DFT results

- Ti6CSi2 (P-62m): LAK calculated bandgap energy 0.00 eV
- rhombohedral LaOF (0001) surface, 20.1 Å slab: r2SCAN calculated bandgap energy 4.49 eV
- diamond cubic Si: HSE06 calculated bandgap energy 1.19 eV [expt.: band gap = 1.1 eV (diamond cubic)]
- MgLiSn (F-43m), (110) surface, 4.5 Å film: PBE calculated bandgap energy 0.00 eV
- ordered NaTa0.5Nb0.5O3 (R3): HSE06@PBE calculated bandgap energy 4.50 eV
- β-Li3Sb (110) surface, 6.9 Å slab: HSE06@PBE calculated bandgap energy 1.15 eV [expt.: bulk Li3Sb (β, Fm-3m): band gap = 1.25 eV]
- rutile SnO2 (100) surface, 12.1 Å slab: HSE06@PBE calculated bandgap energy 2.78 eV [expt.: bulk SnO2 (tetragonal, P42/mnm): band gap = 3.6 eV]
- Ge5Si (Imm2): GLLB-SC calculated bandgap energy 0.40 eV
- marcasite-type RuSb2 (100) surface, 15.0 Å slab: HSEsol (remark: doubtful: the step to a band edge, which was taken from another method's bands, may not hold here) calculated bandgap energy 0.00 eV [expt.: bulk RuSb2 (orthorhombic marcasite-type, Pnnm): band gap = 0.29 eV (single crystal, electrical resistivity)]
- ScGaAlN3 (scandium gallium aluminum nitride) (Imm2), (010) facet, 8.7 Å slab: r2SCAN calculated bandgap energy 2.39 eV
- wurtzite ZnTe (10-10) surface (P63mc), 11.3 Å slab: PBE calculated bandgap energy 1.56 eV [expt.: ZnTe (P63mc): band gap = 2.3 eV (nanostructure, micro-photoluminescence of single nanowires at room temperature)]
- ordered Mg0.5Cd0.5Al2O4 (F-43m): HSE06@PBE calculated bandgap energy 5.29 eV
- Zr4PtPd3Si3Ge (Pm): HSE06 calculated bandgap energy 0.00 eV
- B2 KI (110) surface, 9.2 Å slab: PBE calculated bandgap energy 2.97 eV [expt.: bulk KI (rocksalt, Fm-3m): band gap = 6.0 eV]
- Cd2Hg3ZnTe6 (Cm), (010) surface, 13.5 Å film: r2SCAN calculated bandgap energy 1.30 eV
- ordered GeS0.5Se0.5 (P21/m): rev-vdW-DF2 calculated bandgap energy 0.92 eV [expt.: GeS0.5Se0.5 (alloy, Pnma): band gap = 1.28 eV (optical absorption)]